{"formula": "rubidium telluride RbTe", "sg": "No. 55", "experiment": "a = 5.854 Å (powder, Rietveld refinement, on the paper's own axes)", "xc": "DFT (r2SCAN)", "lattice constant a [Å]": 5.888, "lattice constant b [Å]": 11.20, "lattice constant c [Å]": 4.888, "density [g/cm³]": 4.392, "mean distance to the nearest neighbour [Å]": 3.226}
{"formula": "cubic cerium dioxide", "case": "under biaxial strain of -1.6% in the (001) plane", "xc": "PET-OMat-S (machine-learned potential)", "energy relative to the unstrained cell [meV/atom]": 8.398, "mean in-plane stress, positive in tension [GPa]": -6.265}